Computed values

Formula & Space group & Case & Theory & Remark & Result & lab value \\
\hline
Ti5Ni15B & P4/mmm, tetragonal & - & GGA-PBE & - & lattice constant a 3.694 Å; lattice parameter c 17.89 Å & - \\
Ti2NbN3 & P-3m1, trigonal & - & GGA-PBE & - & lattice constant a 3.036 Å; lattice parameter c 7.504 Å; ρ 6.394 g cm⁻³; mean distance to the closest neighbouring atom 2.137 Å; shortest bond length from Nb to its first coordination sphere 2.201 Å; maximum distance from Nb to its first-shell neighbors 2.201 Å & - \\
AgInTe2 & R3m & -0.8% biaxial strain in the (11-20) plane & GGA-PBE & - & DOS within ~0.2 eV of EF 0.461 states/eV per atom; ⟨vF⟩ 6.150 10⁵ m/s & - \\
TaVO5 & P2_1/m, monoclinic & under biaxial strain of +3.6% in the (001) plane & PBE+D3(BJ) & doubtful & conduction-band effective mass 1.96 m0 & - \\
Fe3PtPd4Ni4 & Pmm2, orthorhombic & sheared by +2.25% between the [100] and [010] axes & GGA-PBE & - & DOS within ~0.4 eV of EF 0.950 states/eV per atom; spin polarization P close to the Fermi level -58.24 %; largest on-site spin moment 3.202 μB; strain energy per atom 2.144 meV atom⁻¹; τ 2.344 GPa & - \\
Ti2SiGe & Pmma, orthorhombic & - & r²SCAN & doubtful: it includes the strain energy of another functional's geometry & heat of formation -0.43 eV atom⁻¹ & - \\
PbMgSSe & R3m & - & PBEsol0 & - & computed VBM–CBM gap 3.00 eV & - \\
Mg2CdZnO4 & P4/mmm, tetragonal & under biaxial strain of -1% in the (100) plane & MACE-MPA-0 (machine-learned potential) & without LO-TO splitting & highest optical phonon frequency at Γ 560 cm-1 & - \\
Li6PBi & P-6m2, hexagonal & +1.5% (0001) biaxial strain, out-of-plane dimension fixed & GW (G0W0@PBE) & - & computed VBM–CBM gap 0.93 eV & - \\
ScGeBi3Se7 & P3m1, trigonal & sheared by +3.6% between the [0001] and [11-20] axes & LDA & - & strain energy per atom 2.266 meV atom⁻¹; τ 0.718 GPa & - \\
HfGeO4 & Cmmm, orthorhombic & - & HSE & - & computed VBM–CBM gap 3.15 eV & - \\
ScAlN2 & R3m, rhombohedral & - & mBJ & doubtful: the k-points may have missed a band edge, or a crossing of bands & computed VBM–CBM gap 4.27 eV & - \\
C14 TaMn2 & - & under biaxial strain of -0.8% in the (0001) plane & GGA-PBEsol & - & computed VBM–CBM gap 0.00 eV & - \\
SiGe7 & P-43m, cubic & under biaxial strain of +0.8% in the (111) plane & Tersoff (force field) & without LO-TO splitting & highest optical phonon frequency at Γ 408 cm-1 & - \\
HfTa2C3 & Immm, orthorhombic & under biaxial strain of -0.5% in the (001) plane & LDA & - & mean atomic volume 11.0 Å3/atom & - \\
Ru4GeSi3 & R3, rhombohedral & - & GGA-PBE & doubtful: it includes the strain energy of another functional's geometry & heat of formation -0.48 eV atom⁻¹ & - \\
CoNi3Si8 & Cmmm, orthorhombic & - & GGA-PBEsol & - & DOS within ~0.4 eV of EF 0.193 states/eV per atom & - \\
Ta4WN5 & P-6m2, hexagonal & - & PET-OMat-S (machine-learned potential) & - & compression modulus 343 GPa & - \\
Zn5S4Te & R3m & - & PET-MAD-S 1.6 (machine-learned potential) & - & Voigt–Reuss–Hill shear modulus 31.93 GPa; VRH-averaged elastic modulus E 82.73 GPa; elastic constant C11 116.1 GPa; elastic constant C12 45.22 GPa; elastic constant C13 39.07 GPa; elastic constant C33 127.8 GPa & - \\
NbTi5O12 & C2/m, monoclinic & under biaxial strain of -2.4% in the (001) plane & GGA-PBE & doubtful: the average over energy may be far from the value at the Fermi level itself, and can even change the other way & DOS within ~0.4 eV of EF 0.276 states/eV per atom & - \\
Hf2ZrNbO8 & Pmm2 & - & SevenNet-0 (machine-learned potential) & - & mean atomic volume 11.3 Å3/atom & - \\
HfRuN2 & P-3m1 & - & r²SCAN & - & computed VBM–CBM gap 0.00 eV & - \\
SiO2 & P6_322, hexagonal & at 6 gigapascals & PBEsol+D3(BJ) & - & mean atomic volume 13.4 Å3/atom & SiO2 (P3221) at ambient pressure: volume 12.58 Å³/atom (298 K, diffraction) \\
Nb3TiO8 & P2/m & +0.75% uniaxial strain along [001] & GGA-PBEsol & - & lattice constant a 4.798 Å; lattice parameter b 2.916 Å; lattice parameter c 9.707 Å; ρ 5.559 g cm⁻³; mean distance to the closest neighbouring atom 1.992 Å; shortest bond length from Nb to its first coordination sphere 2.008 Å & - \\